Lattice constant c: theory against experiment

### rhombohedral B13N2
| source | value | notes |
|---|---|---|
| r2SCAN meta-GGA | 12.38 Å | calculated |
| experiment | 12.254 Å | rhombohedral, boron carbide type, hexagonal setting, powder X-ray diffraction |

### PH4I (P4/nmm)
| source | value | notes |
|---|---|---|
| r2SCAN+D3(BJ) | 4.625 Å | calculated |
| HSE06+D3 | 4.622 Å | calculated |
| experiment | 4.63 Å | B25 |
| experiment | 4.64 Å | PbO type |
| experiment | 4.62 Å | tetragonal |
| experiment | 4.629 Å | tetragonal |

### TbOs2Si2 (I4/mmm)
| source | value | notes |
|---|---|---|
| DFT (PBEsol) | 9.667 Å | calculated |
| experiment | 9.675 Å | diffraction |
| experiment | 9.725 Å | - |

### LiH2N (I-4)
| source | value | notes |
|---|---|---|
| PBE+D3(BJ) | 10.1 Å | calculated |
| experiment | 10.278 Å | - |
| experiment | 10.256 Å | α, tetragonal |
| experiment | 10.256 Å | tetragonal |
| experiment | 10.22 Å | tetragonal |

### 2×2×2 charge-density-wave TiSe2
| source | value | notes |
|---|---|---|
| rev-vdW-DF2 | 11.96 Å | calculated |
| experiment | 11.993 Å | single crystal, 30 K, synchrotron single-crystal X-ray diffraction |

### U2Co3Al (P63/mmc)
| source | value | notes |
|---|---|---|
| DFT (PBEsol) | 7.581 Å | calculated |
| experiment | 7.693 Å | MgZn2 type |

### Ba7Al13 (P-3m1)
| source | value | notes |
|---|---|---|
| DFT (PBEsol) | 16.98 Å | calculated |
| r2SCAN meta-GGA | 17.25 Å | calculated |
| experiment | 17.269 Å | single crystal, X-ray diffraction |
| experiment | 17.25 Å | trigonal, listed as BaAl2, stoichiometry later revised to Ba7Al13 |
| experiment | 17.269 Å | 293 K, diffraction |

### grattarolaite (Fe3PO7)
| source | value | notes |
|---|---|---|
| DFT (PBE) | 6.98 Å | calculated |
| PBE+U | 6.917 Å | calculated |
| experiment | 6.86 Å | powder, 295 K, synchrotron X-ray diffraction |
| experiment | 6.855 Å | grattarolaite |
| experiment | 6.852 Å | rhombohedral, hexagonal setting, 100 K, synchrotron X-ray powder diffraction |

### La2Ni2I (P-6m2)
| source | value | notes |
|---|---|---|
| r2SCAN meta-GGA | 8.868 Å | calculated |
| DFT (PBEsol) | 8.697 Å | calculated |
| experiment | 8.814 Å | 296 K, X-ray diffraction |

### rhombohedral Ni3Se2 (R32)
| source | value | notes |
|---|---|---|
| DFT (PBEsol) | 7.126 Å | calculated |
| r2SCAN meta-GGA | 7.203 Å | calculated |
| DFT (PBE) | 7.266 Å | calculated |
| experiment | 7.249 Å | α, heazlewoodite type, X-ray diffraction |
| experiment | 7.26 Å | α, heazlewoodite type, X-ray diffraction |

### TbAl2Ge2 (P-3m1)
| source | value | notes |
|---|---|---|
| DFT (PBEsol) | 6.64 Å | calculated |
| experiment | 6.661 Å | powder, X-ray diffraction |

### LaAsO4 (I41/a)
| source | value | notes |
|---|---|---|
| r2SCAN meta-GGA | 11.88 Å | calculated |
| DFT (PBEsol) | 11.76 Å | calculated |
| HSE06 hybrid DFT | 11.87 Å | calculated |
| experiment | 11.861 Å | X-ray diffraction |